Computed values

Crystal	Space group	System	Functional	Remark	Result	observed
Ga₂TeS	No. 166	-	DFT (PBEsol)	-	density of states within about 0.2 eV of the Fermi energy 0.421 states/eV per atom; average band velocity magnitude at EF 8.536 10⁵ m/s	-
WMoN₂	No. 187	P-6m2 ordered phase, 12% dissimilar pairs	SCAN	-	calculated band gap 0.00 eV	-
FePt₃B₄	No. 8	-	DFT (PBEsol)	-	density 14.14 g/cm3; average nearest-neighbor distance ⟨dNN⟩ 2.008 angstrom; a 6.827 angstrom; b-axis lattice constant 6.351 angstrom; c-axis lattice parameter 3.916 angstrom; β (conventional cell) 108.9 degrees	-
HfSnS2Te2	-	sheet, -3% uniaxial strain in its plane, at right angles to a shortest lattice vector	DFT (PBEsol)	doubtful	energy difference ΔE with respect to the unstrained lattice 6.315 meV atom⁻¹	-
MgZnSe2	Cm	-	DFT (PBEsol)	-	average electron effective mass 0.14 mₑ	-
Al₂SeS	-	2D sheet	r2SCAN meta-GGA	-	formation energy per atom -0.91 eV per atom	-
Nb₂MnRu₅C₂	No. 127	-	DFT (PBE)	-	a 9.415 angstrom; c-axis lattice parameter 2.896 angstrom	-
InGaAl₂N₄	No. 40	-	DFT-LDA	doubtful: it includes the strain energy of another functional's geometry	formation energy per atom -1.06 eV per atom	-
Pb3SnTi2O9	P4/mmm	-	PW91	doubtful: it includes the strain energy of another functional's geometry	formation energy per atom -2.04 eV per atom	-
BaIn₂Te₄	-	2D sheet	PBE0@PBE	-	calculated direct gap Eg,dir 2.025 eV	-
CaCdZnSb₂	No. 156	-	DFT (PBEsol)	doubtful	density of states within about 0.2 eV of the Fermi energy 0.031 states/eV per atom	-
NbW₃Se₈	No. 25	-	DFT-LDA	doubtful: it includes the strain energy of another functional's geometry	formation energy per atom -0.67 eV per atom	-
W₃TaGeSi₇	No. 8	-	PET-OMat-S (machine-learned potential)	-	shear modulus (VRH average) 148.2 GPa; Hill-averaged Young's modulus 356.4 GPa; ν_VRH 0.203; polycrystalline longitudinal sound velocity 6.366 km s⁻¹; aggregate shear-wave velocity VS 3.888 km s⁻¹; elastic Debye temperature θD 528.6 K	-
In₄Al₂N₃As₃	No. 8	-	SevenNet-l3i5 (machine-learned potential)	-	formation energy per atom -0.11 eV per atom	-
W2MoO9	P-3m1	+1.5% biaxial strain in the (0001) plane	PET-MAD-S 1.6 (machine-learned potential)	-	energy difference ΔE with respect to the unstrained lattice 5.098 meV atom⁻¹; mean biaxial stress (tension positive) 4.057 GPa	-
GeSe	-	2D sheet, uniaxially strained in-plane by -1.6%, normal to a shortest lattice vector	LAK	-	energy difference ΔE with respect to the unstrained lattice 1.775 meV atom⁻¹; uniaxial stress (tension positive) -0.595 N/m	-
MnFe2Si	Fm-3m	-2.4% uniaxial strain along [111]	DFT (PBEsol)	-	net spin moment 0.75 μB/atom	unstrained MnFe2Si (Fm-3m): saturation moment per atom 0.4625 μB (2 K, spontaneous magnetization)
GaInNAs	No. 156	-	DFT (PBE)	-	formation energy per atom -0.08 eV per atom	-
Ga₃PAs₂	No. 156	-	DFT (PBEsol)	-	formation energy per atom -0.34 eV per atom	-
CuBr	-	2D sheet	HSE06 hybrid DFT	-	ionization energy 6.31 eV	-
Hf₂SiO	No. 166	-	DFT (PBE)	-	V/N 15.4 A^3/atom	-
NiRu	No. 123	-	DFT (PBEsol)	-	C13 226.4 GPa; C33 375.8 GPa; C44 196.4 GPa; ν_VRH 0.298; polycrystalline longitudinal sound velocity 6.479 km s⁻¹; aggregate shear-wave velocity VS 3.477 km s⁻¹	-
Al₃Co	No. 221	-	DFT (PBEsol)	-	ν_VRH 0.293; polycrystalline longitudinal sound velocity 7.170 km s⁻¹; aggregate shear-wave velocity VS 3.881 km s⁻¹; elastic Debye temperature θD 544.7 K	-
LiCuO	I4/mmm	+3.38% shear strain between [110] and [001]	PBEsol+D3(BJ)	-	hole effective mass mh* harmonically averaged over directions 2.575 mₑ; energy difference ΔE with respect to the unstrained lattice 0.881 meV atom⁻¹; τ_shear 0.762 GPa	-